We ran LAK on half-Heusler NbFeSb and found that its magnetic moment per atom is 0.0 μB per atom.
Experiment gives ScRh (Pm-3m) a volume of 16.45 Å³/atom (diffraction). When B2 ScRh in Pm-3m is calculated with r2SCAN, the V/N is 17 A^3/atom.
When Cs5P5Se12 in P-4 is calculated with optB88-vdW, the formation energy from the elements is -0.6 eV/atom.
As measured, TaB2 (P6/mmm) has a bulk modulus of 336.3 GPa (AlB2-type hexagonal, powder, equation of state from high-pressure X-ray diffraction). When hexagonal TaB2 is calculated with BLYP, the bulk elastic modulus is 278 GPa.
We ran BEEF-vdW on stannite Cu2CdSnSe4 and found that its formation energy from the elements is -0.4 eV/atom.
Measurements on CeFe4P12 (Im-3) find a bulk modulus of 162 GPa (filled skutterudite, high-pressure X-ray diffraction). We ran BLYP on filled skutterudite CeFe4P12 in Im-3 and found that its bulk elastic modulus is 129 GPa.
When AuIn2 (Fm-3m) is measured, the formation enthalpy is -18 kcal/mol, or -0.26 eV/atom (298.15 K). We ran HSEsol on fluorite-type AuIn2 and found that its formation energy from the elements is -0.3 eV/atom.
In the lab, Li2CO3 (C2/c) shows a refractive index of 1.43 (monoclinic, at 589 nm, lower of two listed values). When monoclinic Li2CO3 is calculated with r2SCAN+D3 (remark: of the electrons alone, at long wavelengths), the optical index n is 1.54 and the optical anisotropy Δn is 0.140.
Experiment gives AuSn4 (η, Aea2) a formation enthalpy of -38.7 kJ/mol (273 K). When eta-AuSn4 in Ccce is calculated with HSE06, the formation energy from the elements is 0.0 eV/atom.
We ran HSE06 on C15 LaRh2 in Fd-3m and found that its formation energy from the elements is -0.8 eV/atom.
As measured, Mg3Al2Si3O12 (Ia-3d) has a volume of 9.40 Å³/atom (298 K, diffraction). When Mg3Al2Si3O12 in Ia-3d is calculated with MS2, the V/N is 9 A^3/atom.
Measurements on MgTi2O5 (Cmcm) find a band gap of 3.4 eV (pseudobrookite). We ran HSE06 with spin-orbit coupling on karrooite (MgTi2O5) in Cmcm (on the r2SCAN structure) and found that its theoretical Eg is 4.5 eV.
Experiment gives Cu3SbSe4 (I-42m) a shear modulus of 19 GPa (298 K), a Young's modulus of 53 GPa (298 K) and a Poisson's ratio of 0.3 (polycrystal, 96.6% dense, 295 K, from measured sound velocities). We ran revPBE+D3 on Cu3SbSe4 in I-42m and found that its polycrystalline shear modulus G is 19.3 GPa, its Young's modulus (isotropic average) is 53.0 GPa, its isotropic Poisson ratio ν is 0.373, its elastic stiffness constant C11 is 85.9 GPa, its elastic stiffness constant C12 is 62.4 GPa and its elastic stiffness constant C13 is 61.9 GPa.
Experiment gives Sm2Ti2O5S2 (I4/mmm) a = 3.819, c = 22.964 Å (diffraction). We ran revPBE on Sm2Ti2O5S2 in I4/mmm and found that its lattice parameter along the a axis is 3.856 Å and its c is 23.432 Å.
When Hg3Se2Br2 in C2/m is calculated with HSE06, corrected for spin-orbit coupling, the formation energy from the elements is -0.5 eV/atom.
In the lab, FePt3 (disordered, Fm-3m) shows a saturation moment per atom of 1 μB (disordered by plastic deformation, 24.9 at.% Fe). We ran r2SCAN on L12 FePt3 in Pm-3m (remark: in its own antiferromagnetic order) and found that its magnetic moment per atom is 0.0 μB per atom.
Experiment gives ZrSiO4 (I41/amd) a shear modulus of 109 GPa (zircon, single crystal, 298 K, isotropic average, nonmetamict), a Young's modulus of 210 GPa (zircon, ceramic, sintered, 5-15% porosity), a Poisson's ratio of 0.25 (zircon, 298 K), a C11 of 423 GPa (zircon), a C12 of 70.3 GPa (zircon) and a C13 of 154.2 GPa (zircon, single crystal, 298 K). We ran PBE0 on ZrSiO4 in I41/amd and found that its polycrystalline shear modulus G is 108 GPa, its Young's modulus (isotropic average) is 279 GPa, its isotropic Poisson ratio ν is 0.297, its elastic stiffness constant C11 is 418 GPa, its elastic stiffness constant C12 is 66.7 GPa and its elastic stiffness constant C13 is 157 GPa.
In the lab, SmPd2Al3 (P6/mmm) shows a = 5.413, c = 4.2 Å (diffraction). When SmPd2Al3 in P6/mmm is calculated with B3LYP, the lattice parameter along the a axis is 5.487 Å and the c is 4.227 Å.
When CdS (P63mc) is measured, the C33 is 94.8 GPa (single crystal, 298 K), the C44 is 14.9 GPa and the C66 is 16.3 GPa (300 K). When wurtzite CdS is calculated with revTPSS, the elastic stiffness constant C33 is 82.0 GPa, the elastic stiffness constant C44 is 13.4 GPa and the elastic stiffness constant C66 is 14.5 GPa.
When C15 LaRu2 in Fd-3m is calculated with r2SCAN, the formation energy from the elements is -0.1 eV/atom.
In experiments on CaPtO3 (Cmcm), a = 3.126, b = 9.92, c = 7.351 Å (diffraction, on the paper's own axes). When CaPtO3 in Cmcm is calculated with SCAN, the lattice parameter along the a axis is 3.131 Å, the lattice parameter b is 9.874 Å and the c is 7.330 Å.
As measured, BiSeI (Pnma) has a = 8.707, b = 4.22, c = 10.584 Å (on the paper's own axes). We ran revPBE+D3 on BiSeI in Pnma and found that its lattice parameter along the a axis is 8.571 Å, its lattice parameter b is 4.189 Å and its c is 10.339 Å.
In the lab, BaZrS3 (Pnma) shows a band gap of 1.73 eV (perovskite, direct, UV-Vis and photoluminescence). When perovskite BaZrS3 in Pnma (on the r2SCAN+rVV10 structure) is calculated with G0W0@r2SCAN, the theoretical Eg is 2.1 eV.
We ran r2SCANh on K3Cr2P3S12 in P21/c and found that its lattice parameter along the a axis is 9.884 Å, its lattice parameter b is 12.422 Å, its c is 19.416 Å and its angle β between lattice vectors a and c is 113.74 °.